Calculated properties

With PBE, we obtain for Sc6Co2In (Immm) a formation energy of -0.33 eV per atom.

Calculations on the Pt-Ag compound PtAg3 (#65) with LDA yield a formation energy of -0.01 eV per atom.

With WC, we obtain for the Pt-Al compound Pt2Al3 (#164) (at 10 GPa) a volume of 15.3 Å³ per atom.

With PBEsol, we obtain for dhcp Al (started as P63/mmc) a bulk modulus of 82 GPa. Measurements on Al (Fm-3m) find a bulk modulus of 75.2 GPa (isothermal).

Calculations on WSe3 (tungsten selenide) (#221) with r2SCAN yield a density of states within about 0.2 eV of the Fermi level of 0.661 states/eV per atom, a mean Fermi velocity of 5.911 10⁵ m/s, a shear modulus (Hill average) of 33.26 GPa, a Young's modulus (Hill average) of 88.07 GPa, an elastic constant C11 of 178.0 GPa and an elastic constant C12 of 36.07 GPa.

Calculations on ZnGeO2 (P4/nmm) with vdW-DF-cx yield an electron effective mass of 0.49 electron masses.

With optB88-vdW, we obtain for GeBiInSe4 (I-4m2) (remark: doubtful: it includes the strain energy of another functional's geometry) a formation energy of -0.25 eV per atom.

Calculations on hcp Hf (#194) with r2SCAN yield a volume of 22.2 Å³ per atom. Measurements on it find a volume of 22.38 Å³/atom (diffraction).

Calculations on ZrMoS8 (P422) with SevenNet-l3i5 (machine-learned potential) yield a formation energy of -0.51 eV per atom.

Calculations on a two-dimensional (2D) nanosheet of TaTe2 (tantalum telluride) with LDA yield a work function of 5.18 eV.

With r2SCAN, we obtain for CdZnTe2 (P-4m2) a volume of 31.6 Å³ per atom.

Calculations on ZrHf3Si4 (Pmmm) with PET-OMat-S (machine-learned potential) yield a volume of 17.9 Å³ per atom.

Calculations on RhSi (rhodium silicide) (#14) (-1.5% biaxial strain in the (100) plane, other dimensions held) with vdW-DF-cx (remark: doubtful) yield a density of states within about 0.2 eV of the Fermi level of 0.077 states/eV per atom.

With PBEsol, we obtain for chalcopyrite GaLiTe2 (#122) a volume of 29.3 Å³ per atom.

With LDA (VWN), we obtain for KScTi2O6 (potassium scandium titanium oxide) (#225) an electron effective mass of 0.54 electron masses.

With LDA, we obtain for Mg5ZnSe6 (magnesium zinc selenide) (#123) a hole mass (harmonic mean over directions) of 0.464 m_e.

With PBEsol, we obtain for a two-dimensional (2D) nanosheet of BiInSb2Te6 (remark: doubtful) an electron affinity of 4.63 eV.

With PBEsol, we obtain for elpasolite (AlF6K2Na) (+2% biaxial strain in the (111) plane) (remark: without LO-TO splitting) a highest zone-center phonon of 563 cm⁻¹. In experiments on unstrained AlF6K2Na (Fm-3m), the highest zone-centre phonon is 590 cm⁻¹ (infrared band).

With PBEsol, we obtain for Al5In2P2Sb5 (#8) a density of 4.430 g/cm³, a mean distance to the nearest neighbour of 2.548 Å, a lattice constant a of 18.54 Å, a lattice constant b of 4.276 Å, a lattice constant c of 10.53 Å and a β of the conventional cell of 111.6 °.

Calculations on the Sc-Nb-Ni compound ScNbNi2 (#6) with PET-OMat-S (machine-learned potential) yield a bulk modulus of 139 GPa.

With LDA, we obtain for Al3P2As (P3m1) an elastic constant C13 of 45.84 GPa, an elastic constant C33 of 163.8 GPa, an elastic constant C44 of 39.70 GPa, a Poisson's ratio (Hill average) of 0.275, a Vickers hardness (empirical estimate) of 6.815 GPa and a longitudinal speed of sound in a polycrystal of 7.087 km/s.

Calculations on LuTaO4 (lutetium tantalum oxide) (#30) (on the lattice of ScTaO4) with LDA yield a calculated band gap of 3.51 eV.

With PBEsol, we obtain for W3Mo5N8 (tungsten molybdenum nitride) (#8) (+1% biaxial strain in the (001) plane) a longest distance from W to its first shell of neighbours of 2.222 Å and a strain normal to the (001) plane of -0.715 %.

With PBE, we obtain for cubic BaO3Sn (#221) (-1.5% biaxial strain in the (111) plane) (remark: doubtful) a hole mass (harmonic mean over directions) of 1.019 m_e.